- Ca3SiO (space group Imma), +2% uniaxial strain along [100]: HSE06 hybrid DFT calculated minimum direct energy gap 0.547 eV, energy difference ΔE with respect to the unstrained lattice 3.070 meV per atom, tension-positive uniaxial stress 2.420 GPa [expt.: unstrained Ca3SiO (Imma): band gap 0.87 eV (powder, diffuse reflectance)]
- Cs<sub>2</sub>KRuC<sub>6</sub>N<sub>6</sub> (space group #225): r2SCAN meta-GGA formation enthalpy -0.20 eV atom⁻¹
- double perovskite Sr<sub>2</sub>FeNbO<sub>6</sub> (space group #87): DFT (PBEsol) (remark: not the ground state) highest spin moment of any atom 3.904 μB
- TiNi<sub>6</sub>Pb intermetallic (space group #123), at the lattice parameters of TiNi<sub>6</sub>Ge: rMS-RPBEl calculated VBM–CBM gap 0.00 eV